Simulation summary

formula; space group; case; functional; remark; atomic volume [Å³ per atom]; experiment
In2AlN3; Immm; -; DFT-PBEsol; -; 11.2; -
tetragonal LiScCoH5; #129; (001) plane strained biaxially by +1.5%; DFT-PBE; -; 8.6; -
BaCu2S2; I4/mmm; -; DFT-PBEsol; -; 18.3; BaCu2S2 (Pnma): volume = 19.67 Å³/atom (diffraction)
beta-iron monoboride; -; (001) plane strained biaxially by -1%; DFT-PBE; -; 7.9; unstrained FeB (Pnma): volume = 8.23 Å³/atom (300 K, diffraction)
tetragonal Sr2MgWO6 (strontium magnesium tungstate); #87; -; PET-MAD-S 1.6 (machine-learned potential); -; 12.4; -
hcp Ru; P63/mmc; -3.6% biaxial strain in the (11-20) plane; DFT-PBEsol; -; 12.7; unstrained Ru (P63/mmc): volume = 13.55 Å³/atom (diffraction)
tetragonal PbCaCd2O4; #123; -; DFT-PBEsol; -; 15.1; -
Sn3SiGe4; Cm; -0.5% biaxial strain in the (001) plane; GFN1-xTB (tight binding); -; 26.7; -
orthorhombic SnGeO4; #65; uniaxial strain ∥ [001]: +1%; DFT (LDA); -; 10.6; -
trigonal CdZn3Te4; #156; uniaxial strain ∥ [0001]: +1.5%; PBE+D4; -; 30.0; -
Pd2Au; Cmcm; at 2 GPa; DFT-PBEsol; -; 15.2; -
monoclinic Hf3Zr3N4; #8; -; PET-OMat-S (machine-learned potential); -; 14.3; -
rhombohedral TiTaC2; #166; uniaxial strain ∥ [1-100]: -0.8%; SevenNet-0 (machine-learned potential); -; 10.7; -
trigonal MgZn3O4; #156; (0001) plane strained biaxially by +1%; DFT-PBE; -; 12.5; -
cubic CuAu3; #221; -; PET-OMat-S (machine-learned potential); -; 16.5; volume = 15.76 Å³/atom (diffraction)
R8 germanium; -; -; PET-OMAD-S (machine-learned potential); -; 20.4; Ge (Fd-3m): volume = 22.64 Å³/atom (298 K, diffraction)
bcc cobalt; -; -; SevenNet-l3i5 (machine-learned potential); -; 11.0; Co (Fm-3m): volume = 11.17 Å³/atom (diffraction)
cubic Sc2CdSe4; #227; -; PET-OMat-S (machine-learned potential); -; 26.2; -
VSnTe4; P3m1; no spin; PBE+D3(BJ); -; 27.1; -
rhombohedral LiAlO2 (lithium aluminate); #160; external pressure of 4.5 GPa; DFT-PBE; -; 8.8; LiAlO2 (P41212) at ambient pressure: volume = 10.43 Å³/atom (345 K, diffraction)
InGa2AlO6; R3; R3 order with 46% unlike pairs; MACE-MPA-0+D3(BJ) (machine-learned potential); -; 10.2; -
tetragonal perovskite SRO; #140; uniaxial strain ∥ [001]: +3%; DFT-PBE; -; 12.6; unstrained SrRuO3 (Pnma): volume = 12.08 Å³/atom (diffraction)
cubic VGe3; #223; -; SevenNet-0 (machine-learned potential); -; 16.5; -
cubic ZnHg3Te4; #215; -; DFT (LDA); -; 31.8; -
trigonal Sb2AlP2As; #156; -; MACE-MPA-0+D3(BJ) (machine-learned potential); doubtful: it relaxed to a cell whose proportions differ from the given one's by over 8%; 27.7; -
tetragonal MoRuCuAl6; #107; -; DFT (LDA); -; 16.4; -
trigonal Ga5InAs6; #156; -; DFT-PBEsol; -; 23.9; -
Mg2In2O5; P63/mmc; -1% biaxial strain in the (11-20) plane; DFT-PBE; -; 13.3; -
Zr3GeO8; P4/mmm; -; DFT (r2SCAN); -; 10.6; Zr3GeO8 (I-42m): volume = 10.91 Å³/atom (diffraction)
monoclinic In2GaAlN4; #8; uniaxial strain ∥ [100]: +2.25%; DFT-PBE; -; 13.6; -
tetragonal Cu2In2SnSb; #115; -; DFT-PBEsol; -; 21.4; -
rhombohedral La3Ir2; #148; -; DFT-PBEsol; -; 25.5; -